Calculated properties

Si2CGe(110) in No. 122 (thickness t = 5.3 Å) was studied in SevenNet-0 (machine-learned potential), where its surface formation energy equals 0.85 J m⁻².
GaMnNi2(100) in No. 139 (thickness t = 7.5 Å) was studied in DFT (PBEsol), where its vacuum work function equals 4.58 eV.
A sheet of GaBiSb6Se4Te8 was studied in HSE06@PBE (remark: doubtful), where its E_vac − E_VBM equals 5.17 eV.
Within PET-OMAD-S (machine-learned potential), a neutral Te-on-S antisite in a sheet of WHfSTe3 (36-atom cell, from the pure elements) is found to have a formation energy E_f of 1.23 eV.
An iron-on-copper substitution in Cr2CuSe4 in No. 141 (1 out of 4) was studied in DFT (PBE), where its ΔE_sub equals 0.57 eV.
Sc substituting for Mo in WMoTe4 in P-6m2 (1 in 4) was studied in hybrid DFT (HSE06), where its calculated highest occupied to lowest unoccupied eigenvalue gap equals 0.000 eV, its total spin moment per cell equals 1.001 Bohr magnetons and its largest local spin magnetic moment μ_spin equals 0.359 Bohr magnetons.
Within DFT (PBE), the (001) surface of Al4GeO8 in C2/m (7.6 Å film) is found to have a calculated E_g (direct) of 1.786 eV.
Within HSE06@PBE, ordered Ge0.5Si0.5O2(010) in No. 7 (thickness t = 21.2 Å) is found to have a calculated bandgap energy of 4.89 eV.
Pt4CrV(100) in No. 12 (thickness t = 12.6 Å) was studied in DFT (PBE) (remark: not the ground state), where its total magnetic moment per atom equals 0.44 Bohr magnetons per atom.
The (0001) surface of α-Ti in P63/mmc (11.6 Å film) was studied in MEAM (force field), where its surface formation energy equals 2.14 J m⁻². Measurements on Ti (P63/mmc) find a mean surface energy of 1.7 J/m².
Within DFT (r2SCAN), a neutral oxygen vacancy (4-fold site) in SnCdCu2O4 in No. 149 (24 atoms per supercell) (remark: doubtful) is found to have an electronic density of states near the Fermi level (within about 0.4 eV) of 0.124 states/eV per atom.
Within DFT (PBEsol), a neutral In-on-Al antisite in InAlP2 in P-4m2 (32-atom cell) is found to have a calculated largest eigenvalue gap in the neighborhood of the Fermi level of 1.502 eV and a calculated highest occupied to lowest unoccupied eigenvalue gap of 1.502 eV. In experiments on In0.5Al0.5P (zincblende random alloy, F-43m), the smallest direct gap is 2.6 eV (film, low-temperature optical absorption).
Within DFT (PBEsol), SnGaCu6 in No. 187 is found to have an electronic density of states near the Fermi level (within about 0.4 eV) of 0.306 states/eV per atom.
A (111)-oriented slab of elemental iron (thickness: approx. 12 Å) was studied in DFT (PBEsol), where its total magnetic moment per atom equals 2.27 Bohr magnetons per atom.
A nanosheet of ordered InSe0.5S0.5 in No. 156 (N = 3 layers) was studied in GLLB-SC, where its effective mass of electrons equals 0.19 m_0.
SnWMoTiS8 in No. 2 was studied in DFT (r2SCAN), where its formation energy equals -0.78 eV atom⁻¹.
Within DFT (PBE), a tin-on-aluminum substitution in ordered Al0.25Ga0.75Sb in No. 215 (1 out of 4) (remark: doubtful) is found to have a ΔE_sub of 0.46 eV.
Within vdW-DF-C09, neutral interstitial tin in ordered Sn0.2Si0.8 in No. 8 (30-atom supercell, Si-rich conditions) (remark: doubtful: it includes the strain energy of another functional's geometry) is found to have a formation energy E_f of 3.03 eV.
Within DFT (r2SCAN), MgS2(11-20) in No. 166 (thickness t = 4.0 Å) is found to have a calculated bandgap energy of 2.09 eV.
Within DFT (PBEsol), wurtzite zinc monosulfide(10-10) (thickness t = 9.8 Å) is found to have a surface formation energy of 0.47 J m⁻².
ordered Sn0.5Ge0.25Si0.25O2 in No. 35 was studied in DFT (PBE), where its cell length a equals 6.485 Å, its lattice parameter b equals 6.501 Å and its c-axis length equals 6.059 Å.
Within DFT (r2SCAN), GaInNAs in No. 156 is found to have an electronic density of states near the Fermi level (within about 0.4 eV) of 0.270 states/eV per atom.
Within DFT (LDA), an indium-on-aluminum substitution (site 1 of 3) in aluminum(III) oxide in No. 148 (1 out of 16) is found to have a ΔE_sub of 5.14 eV.
Bi2Ni2TiMg(11-20) in No. 160 (thickness t = 8.6 Å) was studied in PW91 (remark: doubtful: it includes the strain energy of another functional's geometry), where its surface formation energy equals 0.99 J m⁻².
Within DFT (r2SCAN), a nanosheet of SnZrS4 in No. 10 (N = 2 layers) is found to have an electron affinity of 6.38 eV.
Al3NPSb(010) in No. 8 (thickness t = 3.6 Å) was studied in DFT (PBEsol), where its electron affinity equals 3.90 eV.
ordered Hg0.25Zn0.75S(11-20) in No. 156 (thickness t = 3.9 Å) was studied in PBE+D3(BJ), where its calculated E_g (direct) equals 2.558 eV.
Within DFT (PBEsol), a neutral palladium vacancy in vacancy-ordered double perovskite PdCs2I6 (36 atoms per supercell) (remark: doubtful) is found to have a total spin moment per cell of 0.179 Bohr magnetons and a largest local spin magnetic moment μ_spin of 0.009 Bohr magnetons.
A bromine-on-tellurium substitution in 1T-rhodium ditelluride (1 out of 18) was studied in DFT (LDA) (remark: doubtful: it includes the strain energy of another functional's geometry), where its ΔE_sub equals -0.73 eV.
Within r²SCAN+rVV10, the (010) surface of Fe3CoPdNi in Amm2 (7.4 Å film) is found to have an electronic density of states near the Fermi level (within about 0.2 eV) of 0.830 states/eV per atom, a spin polarization ratio near the Fermi energy of -64.80 % and a largest local spin magnetic moment μ_spin of 3.222 Bohr magnetons.
MnP2SnS6 in No. 5 was studied in r²SCAN+rVV10 (remark: doubtful), where its effective mass of electrons equals 0.91 m_0.
Within r²SCAN+D4, rock-salt magnesium monoxide(110) (thickness t = 6.0 Å) is found to have a surface formation energy of 2.57 J m⁻². As measured, MgO (Fm-3m) has a mean surface energy of 1 J/m² (298 K, in vacuum).